Calculations on NaMoO3F (P21/m, no. 11) with DD-r2SCANH with spin-orbit coupling yield a calculated band gap of 6.3 eV.
With HSE06, we obtain for ZnSnF6 (Fm-3m) a calculated band gap of 6.0 eV.
With the study of adsorption in BEEF-vdW (on RPBE's structures), we obtain for RbTa8C4Se8(0001) (R3m, no. 160) a spread of the adsorption energy of O over BEEF-vdW's ensemble of 0.13 eV.
With r²SCAN, we obtain for V6CrIr (I4/mmm, no. 139) a magnetic moment of 0.0 μB per atom.
With PBEsol, we obtain for Y4GaZrS4 (I4/m, no. 87) a magnetic moment of 0.0 μB per atom.
With HSEsol, we obtain for Ag16Cd7SnSi8Se24S8 (Cm) a calculated band gap of 1.6 eV.
With r²SCAN, we obtain for K2PbSi3O9 (P63/m, no. 176) a bulk modulus of 72 GPa.
With r²SCAN, we obtain for Nb6AgBi (Pm-3, no. 200) a volume of 19 Å³ per atom.
Calculations on ScAlF6 (Fm-3m, no. 225) with PBE0 yield a volume of 14 Å³ per atom.
With r²SCAN, we obtain for Hf2CN (P63/mmc, no. 194) a bulk modulus of 252 GPa.
With HSE06, we obtain for CsGaSe2-mC64 (C2/c, no. 15) a volume of 33 Å³ per atom.
With r²SCAN, we obtain for Y2HfGeN2 (P63/mmc, no. 194) a magnetic moment of 0.0 μB per atom.
With r²SCAN, we obtain for La15RuO16Se4S8 (Pmm2, no. 25) a magnetic moment of 0.0 μB per atom.
With r²SCAN, we obtain for CrSnF7 (C2221) a density of 4.56 g/cm³, an energy above competing phases of 26 meV/atom and a cohesive energy of 4.24 eV/atom.
Calculations on HfTi2O6 (C2/m, no. 12) with r²SCAN yield a formation energy of -3.4 eV per atom.
With the study of adsorption in HSE06+D4 (starting from r2SCAN+rVV10's structures), we obtain for alpha-V2O5(001) (Pmmn, no. 59) an adsorption energy of H by HSE06+D4 of -0.80 eV.
Measurements on TaS2 (phase not stated) find a cohesive energy of 5.87 eV per atom. Measurements on TaS2 (trigonal) find a density of 7.1 g/cm³ (powder, pyknometric). Calculations on TaS2 (P-62c, no. 190) with r2SCAN+rVV10 yield a density of 6.67 g/cm³, an energy above competing phases of 14 meV/atom, a cohesive energy of 6.03 eV/atom and a states at Fermi level of 0.58 per eV per atom.
Calculations on Na2Lu4Si8PN17 (P1, no. 1) with r²SCAN yield a calculated least direct gap of 3.51 eV.
Calculations on TlCrGeSeS3 (P21/m, no. 11) with HSE06 yield a calculated band gap of 1.4 eV.
Calculations on Ba2HfO4 (I4/mmm, no. 139) with an estimate of Ce³⁺'s light (r2SCAN+U ΔSCF and a learned potential's force constants) yield an estimated Stokes shift of Ce³⁺ of 0.39 eV and an estimated width of each of Ce³⁺'s two emission bands at 300 K of 253 meV.
Calculations on Hg5Cd12GeSe6S12 (Cm, no. 8) with r2SCAN+rVV10 yield a volume of 26 Å³ per atom.
Calculations on Na4MgIn2GeSe2S6 (P2/m, no. 10) with r2SCANh yield a calculated band gap of 1.0 eV.
With PBEsol, we obtain for Li5Zr6PtCu24(102) (P-4m2, no. 115) a surface energy of 1.8 J/m².
Measurements on As4O6 (P21/c) find a volume of 15.41 Å³/atom (diffraction). With r2SCAN+rVV10, we obtain for As4O6 (P63/mmc, no. 194) a volume of 18 Å³ per atom.